Calculations on a (100) slab of tetragonal LaGeSn in I4̄m2 (8.7 Å film) with PET-OMat-S (machine-learned potential) yield a specific surface energy of 0.59 J/m2.
Calculations on the (001) surface of FeB-type HfSi in Pnma (10.5 Å film) with PBE+SOC yield an electronic DOS in a window of about ±0.2 eV centered on the Fermi energy of 0.614 states/eV per atom.
Calculations on a (110) slab of tetragonal tungsten digermanide in I4/mmm (7.0 Å film) with RPBE yield an electron work function of 4.07 eV.
Calculations on a (112̄0) slab of trigonal ordered Mg₀.₅Zn₀.₅O in P3m1 (6.6 Å film) with DFT (PBE) yield an ionization energy of 5.81 eV.
With r2SCAN+D3(BJ), we obtain for a (001) slab of B1 rubidium chloride (13.1 Å film) an electron affinity of 0.78 eV. Experimentally, RbCl (Fm-3m) has an electron affinity of 0.5 eV (film, photoelectric yield with synchrotron radiation).
Calculations on CaGe2O5 in P-1 with DFT (PBE) yield a calculated E_gap of 2.16 eV.
With DFT (r2SCAN), we obtain for a neutral Nb vacancy in a sheet of PdNb2S6 (27-atom cell) an out-of-plane distance between the outermost atoms of 3.776 Å, an average outward relaxation of the first-neighbor shell around the defect of 0.040 Å and a maximum host-atom displacement of 1.603 Å.
Calculations on Ga_Si in cubic cobalt nickel silicide (Co₃NiSi₈) in Pm3̄m (1 in 16) with DFT (r2SCAN) yield an electronic DOS in a window of about ±0.4 eV centered on the Fermi energy of 0.303 states/eV per atom.
Calculations on Sb substituting for Ti in TiSe2O6 in P21/c (1 in 4) with PBE0 yield a calculated max. energy gap near EF of 2.144 eV, a calculated energy of the lowest unoccupied state relative to the highest occupied state of 1.723 eV, a total spin moment per cell of 1 μ_B and a highest spin magnetic moment among all atomic sites of 0.163 μ_B.
Calculations on a (0001) slab of magnesium metasilicate ilmenite (13.7 Å film) with revTPSS yield an ionization energy of 4.88 eV.
With PET-OMat-S (machine-learned potential), we obtain for orthorhombic ordered Hf₀.₇₅Ti₀.₂₅Si₂ in C222 a ΔHf of -0.47 eV atom⁻¹.
Calculations on Zr_Ti (site 2 of 2) in tetragonal titanium cobalt indium nitride (Ti₅CoIn₂N₂) in I4/mmm (5% Zr) with DFT (PBEsol) (remark: not the ground state) yield an a-axis lattice constant of 5.895 Å, a lattice parameter c of 7.988 Å, a ⟨d⟩ from the doped site to its 2 NNs of 2.192 Å and a change in cell volume per atom of 1.126 %.
With HSE06@PBE, we obtain for a (010) slab of monoclinic yttrium tantalate in P2₁/c (7.4 Å film) an electron affinity of 3.26 eV.
With DFT (PBE), we obtain for monoclinic ordered Mg₀.₈Zn₀.₂O in C2/m (remark: doubtful: it includes the strain energy of another functional's geometry) a ΔHf of -2.40 eV atom⁻¹.
With hybrid DFT (HSE06), we obtain for hexagonal mercury sulfide in P6₃mc a calculated lowest direct band-gap energy E_dir of 0.376 eV. In experiments on HgS (red, P3121), the band gap is 2.07 eV.
Calculations on neutral Al_In in rhombohedral indium aluminum oxide (InAlO₃) in R32 (40-atom cell) with DFT (PBE) yield an average outward relaxation of the first-neighbor shell around the defect of -0.179 Å and a maximum host-atom displacement of 0.259 Å.